Calculated properties

Ba3Ti2NbO9 (Cmmm) by MACE-MPA-0 (machine-learned potential) → energy of formation -3.13 eV/atom
CoV2 (Fm-3m) by PET-OMat-S (machine-learned potential) → volume 14.2 Å³/atom
ZnZrSb2 (R3m) by PET-OMAD-S (machine-learned potential) → energy of formation 0.11 eV/atom
In2SeS (R3m) by optB88-vdW (remark: doubtful: the gap is so narrow that the bands may be inverted) → hole mass (harmonic mean over directions) 0.172 m_e
CuCaP (P-62m) by DFT (PBEsol) → lowest optical phonon at the zone centre (negative if imaginary) 100.6 cm⁻¹
H4CoO2Cl2 (Immm) by HSEsol → computed band gap 4.47 eV
CsNi2F6 (Fd-3m) by r2SCAN meta-GGA → largest spin moment on one atom 1.410 μB
AlB2-type zirconium diboride, -3.6% biaxial strain in the (0001) plane by AM05 → volume 9.5 Å³/atom; vs measured: unstrained ZrB2 (P6/mmm): volume = 10.18 Å³/atom (diffraction)